Simulation summary

Q: What does PET-OMat-S (machine-learned potential) give for C1 V2 [P-3m1] (uniaxially strained by +3% along [0001])?
A: The cell volume per atom is 11.1 Å^3/atom.
Experiment gives unstrained C1 V2 (Pbcn) a volume of 10.99 Å³/atom (diffraction).